First-principles data

[DFT-PBE] Pd2GeSi (space group Pmn21): density of states within about 0.4 eV of the Fermi level = 0.299 states/eV per atom
[DFT-PBE] Cr1 N2 Ti1 (space group P4/mmm, no. 123): density of states within about 0.4 eV of the Fermi level = 0.406 states/eV per atom, spin polarisation near the Fermi level = 1.59 %, largest spin moment on one atom = 2.416 μB
[DFT-PBEsol] calcium diantimonide (space group Cmcm, no. 63): density of states within about 0.4 eV of the Fermi level = 0.315 states/eV per atom
[r2SCAN+rVV10] ditantalum nitride (space group R-3m, no. 166): density of states within about 0.4 eV of the Fermi level = 0.526 states/eV per atom
[DFT-PBEsol] AlGaCO (space group P3m1), 3 + 3 superlattice: density of states within about 0.4 eV of the Fermi level = 0.084 states/eV per atom
[DFT-PBEsol] Ir1 Ni1 (space group P4/mmm, no. 123), superlattice with a 1 + 1 repeat: density of states within about 0.4 eV of the Fermi level = 1.428 states/eV per atom
[r2SCAN+SOC] ThZn2 (space group P6/mmm): density of states within about 0.4 eV of the Fermi level = 0.854 states/eV per atom
[DFT-PBEsol] Ag1 Au1 Sc2 Ta2 (space group Cm, no. 8): density of states within about 0.4 eV of the Fermi level = 0.687 states/eV per atom
[DFT-PBE] Mo1 S2 Se2 Ti1 (space group P-6m2, no. 187), superlattice with a 2 + 2 repeat: density of states within about 0.4 eV of the Fermi level = 0.270 states/eV per atom
[WC] Bi1 Cu1 Pd1 Sn1 (space group P3m1, no. 156): density of states within about 0.4 eV of the Fermi level = 0.406 states/eV per atom
[DFT (LDA)] C6 Nb5 Ta1 (space group P-62m, no. 189): density of states within about 0.4 eV of the Fermi level = 0.465 states/eV per atom
[DFT-PBE] Co (space group Fm-3m): density of states within about 0.4 eV of the Fermi level = 1.141 states/eV per atom, spin polarisation near the Fermi level = -69.38 %, largest spin moment on one atom = 1.680 μB, Drude plasma energy (mean over directions) = 7.444 eV, resistivity times mean free path, ρλ (mean over directions) = 4.582 10⁻¹⁶ Ω m²; vs lab value: Co (P63/mmc): plasma energy 3.97 eV (Drude fit by eye to infrared optical constants), product of resistivity and mean free path 12.2 10⁻¹⁶ Ω m² (film, by Fuchs' model, Fuchs-Sondheimer fit of resistivity against thickness); Co (cubic close-packed (fcc), nanocrystalline, Fm-3m): ordered moment 1.8 μB (film, 21.6 nm, for Co, 300 K, SQUID magnetometry)
[DFT (LDA)] Hf2 Nb1 O8 W1 (space group P1, no. 1), superlattice with a 1 + 1 repeat (remark: doubtful): density of states within about 0.4 eV of the Fermi level = 0.346 states/eV per atom
[DFT-PBEsol] As1 In4 N2 Sb1 (space group Pmm2, no. 25), superlattice with a 2 + 2 repeat: density of states within about 0.4 eV of the Fermi level = 0.279 states/eV per atom
[PBEsol+SOC] Ge1 Pb1 Si2 Ti4 (space group Pmmm, no. 47), superlattice with a 1 + 1 repeat (remark: doubtful: the cell's symmetry or starting geometry may have kept it from a lower structure): density of states within about 0.4 eV of the Fermi level = 0.742 states/eV per atom
[WC] NiPdGeSi (space group Pm), 2 + 2 superlattice: density of states within about 0.4 eV of the Fermi level = 0.298 states/eV per atom